First-principles data

At the PBEsol level, LiNa₂S₄Ta (space group P-42m) (ε_[100] = +1%, uniaxial) shows a lowest optical-branch frequency at the BZ center (negative for an imaginary mode) of 43.06 cm^-1.
At the r2SCAN level, F₆InLa (space group Fm-3m) (+1% isotropic strain within the (001) plane) shows a static ε_r of 6.0.
At the MACE-MPA-0 (machine-learned potential) level, AlAs₄Ga₃ (space group Cm) (in the unit cell of Ga₃AlP₄) shows a lowest optical-branch frequency at the BZ center (negative for an imaginary mode) of 39.48 cm^-1.
At the SevenNet-l3i5 (machine-learned potential) level, CdMg₂O₈Sn₂Zn (space group Imm2) shows a lowest optical-branch frequency at the BZ center (negative for an imaginary mode) of 107.8 cm^-1.
According to HSE06, hcp Pt has a lowest optical-branch frequency at the BZ center (negative for an imaginary mode) of -36.88 cm^-1.
According to optB88-vdW, Hg2Zn3S4Se (space group R3m) has a calculated lowest direct bandgap of 0.259 eV.
According to BLYP, B₂O₆SrY (space group R-3) (remark: doubtful: the average over energy may be far from the value at the Fermi level itself, and can even change the other way) has a D(E) averaged from about 0.2 eV below to about 0.2 eV above E_F of 0.838 states/eV per atom.
At the rVV10 level, N₂OS₃ (space group Cc) (4 GPa) shows a lowest optical-branch frequency at the BZ center (negative for an imaginary mode) of 78.65 cm^-1.
According to PBEsol, IrNb₆Ni (space group Pm-3) has a lowest optical-branch frequency at the BZ center (negative for an imaginary mode) of 109.5 cm^-1, an electron-phonon coupling parameter of 0.490 and an electron MFP at 300 K of 3.016 nm.
At the PBEsol+DMFT level, Li₃Ru (space group P6₃/mmc) shows a calculated band-gap energy of 0.00 eV.
At the SevenNet-0 (machine-learned potential) level, CHfInTi₂ (space group P4/mmm) shows a mean atomic volume of 16.4 Å^3/atom.
According to PBEsol+SOC, CHfSTa (space group P-6m2) has a D(E) averaged from about 0.2 eV below to about 0.2 eV above E_F of 0.332 states/eV per atom.
At the PBEsol+D3 level, MgZn2O3 (space group Immm) (remark: doubtful: it relaxed to a cell whose proportions differ from the given one's by over 8%) shows a mean atomic volume of 10.3 Å^3/atom.
According to HSE06, Ga₂NP (space group P-4m2) has a calculated lowest direct bandgap of 1.382 eV.
At the r2SCAN level, O₃SrTi (space group R3c) shows a mean atomic volume of 12.0 Å^3/atom. In experiments on O3SrTi (Pm-3m), the volume is 11.85 Å³/atom (diffraction).
According to r2SCAN, TiMoCu (space group P4/nmm) has a lowest optical-branch frequency at the BZ center (negative for an imaginary mode) of 119.8 cm^-1.